chalcopyrite lithium aluminum telluride; PBE0@PBE; computed band gap Eg: 3.68 eV
Hg5Zn3S7Se (P3m1), -1.5% biaxial strain in the (11-20) plane; DFT (PBEsol); computed band gap Eg: 0.00 eV
Ni3TeO6 (R3), no spin; r2SCAN meta-GGA; computed band gap Eg: 0.00 eV; vs experiment: Ni3TeO6 (R3): band gap 2.6 eV (single crystal, optical transmittance)
HfSiC2 (P63mc), at 6 GPa; DFT (PBE); computed band gap Eg: 1.00 eV